Crystal & Symmetry & Case & experiment & Functional & Result \\
\hline
wurtz-kesterite Ag₂ZnSiS₄ & - & -1.5% biaxial strain in the (010) plane & unstrained Ag2ZnSiS4 (Pc): optical gap 3.28 eV (at an unstated temperature, by diffuse reflectance spectroscopy) & r2SCAN+D3(BJ)-ATM & calculated energy band gap 2.37 eV \\
InAlPAs & Pmm2 & +3% biaxial strain in the (001) plane & - & rVV10 & calculated lowest direct bandgap 0.601 eV \\
Zr₂FeAl₃ & R3̄m & - & - & MVS & net magnetization 0.33 Bohr magnetons per atom \\
Zr₃Rh₂AuAl₃ & P6̄2m & - & - & DFT (r2SCAN) & V/N 17.7 Å³/atom \\
YScV₂O₈ & I4̄ & - & - & DFT-LDA & V/N 10.6 Å³/atom \\
Rb₂IBrF₂ & Cmcm & - & - & PET-MAD-S 1.6 (machine-learned potential) & enthalpy of formation -2.05 eV per atom \\
1T-ZrTe₂ & - & +1% uniaxial strain along [11-20] & - & DFT (r2SCAN) & mean density of states in a window of roughly ±0.2 eV centred on E_F 0.209 states/eV per atom; mean magnitude of the group velocity on the Fermi surface 3.822 10⁵ m/s \\
Rb2LuInI6 & Fm-3m & - & - & DFT (r2SCAN) & V/N 49.0 Å³/atom \\